DFT results

wurtzite InN in P63mc; PBEsol; G_VRH 54.28 GPa; Hill-averaged Young's modulus 143.6 GPa; elastic tensor component C11 214.9 GPa; elastic tensor component C12 106.1 GPa; elastic tensor component C13 88.03 GPa; elastic tensor component C33 220.9 GPa [expt.: C12 104 GPa (wurtzite, 300 K); InN (P63mc): C11 225 GPa (film, grazing-incidence inelastic x-ray scattering), C13 108 GPa (film, grazing-incidence inelastic x-ray scattering), C33 265 GPa (film, grazing-incidence inelastic x-ray scattering)]
galena (lead sulfide); r2SCAN; average electron effective mass 0.17 m0 [expt.: electron mass 0.16 m_e (halite, density-of-states)]
ScBP2 in Amm2, at 4 GPa; PBEsol; V/N 14.7 Å³ per atom
PbHfO3 in R3m; GW (G0W0@PBE); calculated bandgap energy 3.49 eV [expt.: PbHfO3 (perovskite, Pbam): band gap 3.4 eV (optical measurement)]
intermetallic Ru2PtNi in P4/mmm; SevenNet-l3i5 (machine-learned potential); elastic tensor component C44 95.79 GPa; polycrystalline Poisson's ratio ν (Hill average) 0.364; longitudinal sound velocity v_l (polycrystalline) 4.830 km s⁻¹; speed of sound (shear waves, polycrystal) 2.235 km s⁻¹; Debye temperature (elastic) 313.3 K
BaSc2ZrS4 in C2/m, +1.5% biaxial strain in the (001) plane, other dimensions held; WC; DOS within ~0.2 eV of E_F 0.430 states/eV per atom
fluorite-type lutetium dihydride; r2SCAN; DOS within ~0.2 eV of E_F 0.180 states/eV per atom; mean Fermi speed 7.736 10⁵ m/s
Ga2AlSbAs2 in Cm, +2% biaxial strain in the (001) plane; LDA; V/N 24.6 Å³ per atom